ordered Cs0.5K0.5Br (P-3m1), -0.75% isotropic strain within the (0001) plane by DFT-PBEsol => lowest optical phonon at the zone centre (negative if imaginary) 53.50 cm⁻¹, mean electronic relative permittivity 2.683
Al2Ga3N2Sb3 (R3m) by PBE+D3 => formation energy 0.0 eV/atom
zinc telluride (P6_222) by Stillinger-Weber (force field) (remark: doubtful: it relaxed to a cell whose proportions differ from the given one's by over 8%; without LO-TO splitting) => highest zone-center phonon 237 cm-1 [experiment: ZnTe (zinc blende, F-43m): highest zone-centre phonon 177 cm⁻¹ (single crystal, 300 K, off-resonance Raman)]
B2 TiRu (Pm-3m) by DFT (LDA) => elastic constant C44 94.28 GPa
Ga3Al3As2Sb4 (Cm), -0.8% biaxial strain in the (100) plane by DFT-r2SCAN => electron effective mass 0.15 m_e
AgIn2 (I4/mmm), input structure in space group I4/mmm by DFT-PBE => lattice constant a 3.286 Å, lattice constant c 12.88 Å, density 8.062 g/cm³, mean distance to the nearest neighbour 3.055 Å, shortest distance from Ag to another atom 3.055 Å
ordered Sn0.5Ge0.5 (F-43m), at p = 4 GPa by DFT-PBEsol => lattice constant a 5.979 Å, density 5.945 g/cm³, mean distance to the nearest neighbour 2.589 Å, shortest distance from Ge to its first shell of neighbours 2.589 Å, longest distance from Ge to its first shell of neighbours 2.589 Å, change in volume -6.233 %
O5PTa (C2/c), biaxially strained by -3.6% in the (100) plane, cell otherwise fixed by HSE06@PBE => calculated smallest direct gap 5.716 eV
ordered Ba0.5Sr0.5ZrO3 (P4/mmm), biaxially strained by +3% in the (001) plane, cell otherwise fixed by HSE06@PBE => calculated band gap 4.9 eV
Ti5SiN8 (F-43m), -1% biaxial strain in the (001) plane by DFT-PBEsol => calculated smallest direct gap 0.313 eV
Hf2Se4Te2Ti (P3m1) by r2SCAN+D3(BJ) (remark: doubtful) => density of states within about 0.2 eV of the Fermi level 0.158 states/eV per atom
hcp platinum (P6_3/mmc) by DFT-PBEsol => density of states within about 0.2 eV of the Fermi level 1.858 states/eV per atom, mean Fermi velocity 3.801 10⁵ m/s
ordered Al2Hf0.5Ti0.5O5 (Amm2) by MACE-MPA-0+D3(BJ) (machine-learned potential) => lowest optical phonon at the zone centre (negative if imaginary) 125.4 cm⁻¹
Ta4WZr2C7 (Cm) by DFT-r2SCAN => density of states within about 0.4 eV of the Fermi level 0.267 states/eV per atom
AsIn6P4Sb (Cm) by rVV10 (remark: doubtful: it includes the strain energy of another functional's geometry) => formation energy -0.1 eV/atom
AlC2W3 (P6_3/mmc) by PET-OMat-S (machine-learned potential) => lowest optical phonon at the zone centre (negative if imaginary) 36.39 cm⁻¹